Computed values

Compound	Space group	System	Functional	Remark	Result	expt.
orthorhombic Cr2Pd2AgAu3	Fmmm	-	SevenNet-l3i5 (machine-learned potential)	-	VRH shear modulus G 38.60 GPa; VRH Young's modulus 105.7 GPa; highest Γ-point phonon frequency of the simulation cell 193.7 cm⁻¹; alloy formation enthalpy from the P4/mmm parent compounds CrPdAu2 and CrPdAg2 -12.86 meV per atom; ν_VRH 0.369; vL (polycrystal) 3.848 km s⁻¹	-
ScMn6Sn6	P6/mmm	-	DFT (PBEsol)	doubtful: the average over energy may be far from the value at the Fermi level itself, and can even change the other way	electronic DOS in a window of about ±0.4 eV centered on the Fermi energy 0.583 states/eV per atom; spin polarization near the Fermi level -7.96 %	-
MgCu2SiSe4	Pmn21	Cd substituting for Si, 1 in 4	r2SCAN+SOC	doubtful: it includes the strain energy of another functional's geometry	energy of substitution 0.9 eV	-
triclinic Ag3Cu3P2S8	P1	point defect Co_Cu (site 2 of 3), 1 in 6	evGW@r2SCAN	-	theoretical max. energy gap near EF 0.974 eV; theoretical occupied-unoccupied gap 0.974 eV	undoped Ag1.5Cu1.5PS4 (alloy, Pmn21): band gap 2.37 eV (diffuse reflectance)
MoCu	P4/mmm	-	r2SCAN meta-GGA	-	V/N 14 A^3/atom	-
rhombohedral Sc2BiS	R-3m	point defect As_Bi, 1 in 7	OFR2	-	electronic DOS in a window of about ±0.4 eV centered on the Fermi energy 0.478 states/eV per atom	-
tetragonal MgYPt2(110) surface	P4/mmm	4.9 Å film	HSE06 hybrid DFT	-	theoretical bandgap 0.0 eV	-
triclinic CuV2F12	P-1	nanosheet, 1 layer	r2SCAN+D3(BJ)-ATM	-	magnetization M 0.1 Bohr magnetons per atom	-
La2Zr2O7	Fd-3m	Au substituting for Zr, 1 in 8	r2SCAN meta-GGA	-	theoretical max. energy gap near EF 1.664 eV; theoretical occupied-unoccupied gap 0.665 eV	-
orthorhombic Mg2C3	Pnnm	-	r2SCAN meta-GGA	-	a-axis lattice constant 5.259 Å; lattice parameter b 6.391 Å; length of lattice vector c 3.711 Å	a = 5.279 Å (powder X-ray diffraction, on the paper's own axes)
Au2BrI	-	point defect Cl_I in a sheet, 1 in 9	r2SCAN meta-GGA	-	theoretical max. energy gap near EF 2.228 eV; theoretical occupied-unoccupied gap 2.228 eV	-
tetragonal NaLiBa2H6	P4/mmm	point defect Cd_Na, 1 in 4	HSE06 hybrid DFT	-	theoretical max. energy gap near EF 2.999 eV; theoretical occupied-unoccupied gap 0.000 eV	-
rhombohedral W6Ni7(10-11) surface	R-3m	8.0 Å film	HSE06 hybrid DFT	-	electronic DOS in a window of about ±0.2 eV centered on the Fermi energy 0.616 states/eV per atom	-
TiRuIrSn	I-4m2	neutral Ru-on-Ti antisite, 32-atom cell, from the pure elements	optB88-vdW	doubtful: it includes the strain energy of another functional's geometry	defect formation energy 2.7 eV	-
rhombohedral ZrTiV3Ir	R3m	-	HSE06 hybrid DFT	-	V/N 16 A^3/atom	-
V5Ru2	C2/m	-	HSE06 hybrid DFT	doubtful: it includes the strain energy of another functional's geometry	formation energy per atom -0.5 eV atom⁻¹	-